DFT results

crystal  space group  case  method  remark  result  lab value
NbS2Te2W  P3m1  -  PBE+D3(BJ)  -  lowest zone-center optical phonon frequency (negative if imaginary) 26.08 cm⁻¹  -
O2Si  C2  -  HSE06@PBE  -  theoretical band-gap energy 7.54 eV  O2Si (phase not stated): band gap 8.6 eV
CoFe4  Fmmm  -  RPBE  -  near-Fermi-level density of states (DOS, window half-width ≈ 0.2 eV) 0.779 states/eV per atom; near-E_F spin polarization 9.55 %; largest atomic spin magnetic moment 2.447 Bohr magnetons  -
SSe3W2  P-6m2  -  LDA (VWN)  doubtful: it includes the strain energy of another functional's geometry  total energy with respect to the P3m1-ordered phase 0.926 meV/atom  -
YAlSe3  R3c  -  PBE  -  volumetric mass density 4.744 g cm⁻³; avg. NN distance r_NN 2.613 Å; cell length a 6.913 Å; lattice parameter c 17.90 Å; average Y-site bond length (6 nearest neighbors) 2.857 Å  -
IrNiRu  I4mm  lattice parameters set to RuCoNi values  PBEsol  -  near-Fermi-level density of states (DOS, window half-width ≈ 0.2 eV) 1.157 states/eV per atom; mean Fermi velocity ⟨v_F⟩ 4.192 10⁵ m/s; ħω_p (directional average) 7.808 eV; unscreened plasma energy in the basal plane 8.271 eV; ω_p ∥ c 6.788 eV; direction-averaged ρλ 4.225 10⁻¹⁶ Ω m²  -
ReS8W3  Pmm2  uniaxial strain ∥ [001]: +2.4%, transverse dimensions constant  PBE+D3(BJ)  -  avg. NN distance r_NN 2.402 Å; minimum distance from S to its nearest neighbors 2.380 Å; longest S bond length in the first coordination shell 2.460 Å  -
ε-FeSi  P213  +2% biaxial strain in the (111) plane, other dimensions held  PET-MAD-S 1.6 (machine-learned potential)  without LO-TO splitting  highest-frequency Γ mode without LO–TO splitting 448 cm⁻¹  unstrained FeSi (cubic B20, P213): highest zone-centre phonon 454 cm⁻¹ (single crystal, 4 K, far-infrared reflectivity)
O4SeTeY4  C2/m  -  PBE+D3(BJ)  -  E_form -3.11 eV atom⁻¹  -
Se4TiZr  P-4m2  pressurized to 1 GPa  PBEsol  -  mean atomic volume 21.7 Å³/atom  Se4TiZr (P2/m) at ambient pressure: volume 23.13 Å³/atom (diffraction)
berlinite AlO4P  -  strained +3.6% in shear between [1-100] and [11-20]  PBE  -  CBM effective mass 0.52 mₑ  -
Ni2AgSn  Fm-3m  +3.6% biaxial strain in the (110) plane  PET-OMat-S (machine-learned potential)  -  mean atomic volume 15.3 Å³/atom  -
Mo2W  C2/m  (001) in-plane biaxial strain of +1%  PBE  -  theoretical band-gap energy 0.00 eV  -
Ag5NbSn2  Pmm2  -  r2SCAN  -  mean atomic volume 19.0 Å³/atom  -
Co3NV  Pm-3m  -  revPBE  -  magnetization M 0.96 μB/atom  -
AlGaIn2N4  P3m1  -1.2% strain applied along the [0001] axis  PBEsol  -  cell length a 3.344 Å; lattice parameter c 10.81 Å; volumetric mass density 6.065 g cm⁻³; avg. NN distance r_NN 1.984 Å; minimum distance from N to its nearest neighbors 1.878 Å; longest N bond length in the first coordination shell 2.173 Å  -
MoSTe  F-43m  -  PBE  -  mean atomic volume 22.9 Å³/atom  -
Co2IP  P-6m2  pressurized to 15 GPa  PBE  -  near-Fermi-level density of states (DOS, window half-width ≈ 0.2 eV) 0.679 states/eV per atom; mean Fermi velocity ⟨v_F⟩ 3.333 10⁵ m/s  -
Pb3Zr2SnO9  P4/mmm  at 4 GPa  r2SCAN  -  mean atomic volume 13.8 Å³/atom  -
CrMo3N4  C2/m  pressurized to 5 GPa  LDA  -  near-Fermi-level density of states (DOS, window half-width ≈ 0.4 eV) 0.547 states/eV per atom; largest atomic spin magnetic moment 0.688 Bohr magnetons  -
AgCu2Sn  Fm-3m  -  PET-OMat-S (machine-learned potential)  -  compression modulus 98 GPa  -
Cr  Im-3m  -  PBE  doubtful  near-Fermi-level density of states (DOS, window half-width ≈ 0.2 eV) 0.706 states/eV per atom; mean Fermi velocity ⟨v_F⟩ 5.198 10⁵ m/s; Hill shear modulus 128.3 GPa; VRH-averaged elastic modulus E 330.6 GPa; stiffness matrix element C11 494.8 GPa; stiffness matrix element C12 142.8 GPa  shear modulus 115 GPa (polycrystal, 298 K), Young's modulus 289 GPa (293 K), C11 350 GPa (bcc, single crystal, 298 K), C12 66 GPa (single crystal)
CoFe3MnPd3  Pmm2  -  PW91  -  near-Fermi-level density of states (DOS, window half-width ≈ 0.2 eV) 0.892 states/eV per atom; near-E_F spin polarization -65.83 %; largest atomic spin magnetic moment 3.668 Bohr magnetons  -
CN3Nb4  Cm  -  MACE-MPA-0 (machine-learned potential)  -  mean atomic volume 11.1 Å³/atom  -
CdIMgP  P3m1  -  PBEsol+D3(BJ)  -  stiffness matrix element C33 40.88 GPa; stiffness matrix element C44 1.43 GPa  -
Fe2NiPt  Cmmm  (010) plane strained biaxially by +3%, remaining dimensions unchanged  PBEsol  doubtful  E_strain 31.27 meV/atom  -
SrPbNb2O6  P4/mmm  +1% uniaxial strain along [001]  PBEsol  -  near-Fermi-level density of states (DOS, window half-width ≈ 0.2 eV) 0.306 states/eV per atom  -
B2CNi2Y  I4/mmm  -  r2SCAN  -  near-Fermi-level density of states (DOS, window half-width ≈ 0.2 eV) 0.462 states/eV per atom  -
AgF3Rb  Pm-3m  initial structure: I4/mcm  r2SCAN  -  near-Fermi-level density of states (DOS, window half-width ≈ 0.4 eV) 0.279 states/eV per atom; Hill shear modulus 20.80 GPa; VRH-averaged elastic modulus E 56.69 GPa; stiffness matrix element C11 107.0 GPa; stiffness matrix element C12 49.83 GPa; stiffness matrix element C44 16.76 GPa  -
ice VIII (H2O)  I4_1/amd  (001) in-plane biaxial strain of +0.5%  revPBE+D3  -  theoretical band-gap energy 5.77 eV  unstrained H2O (ice, P63/mmc): optical gap 7.4 eV (ultraviolet absorption edge)
HfSn2SiO8  C2/m  -  PBE  -  cell length a 9.241 Å; unit-cell parameter b 6.238 Å; lattice parameter c 4.733 Å; volumetric mass density 6.962 g cm⁻³; avg. NN distance r_NN 1.922 Å; interaxial angle β in the conventional cell 90.52 degrees  -
Cr2MnO4  F-43m  -  PBEsol+U  -  magnetization M 0.86 μB/atom  Cr2MnO4 (Fd-3m): saturation moment per atom 0.1714 μB (net low-temperature moment based on neutron diffraction)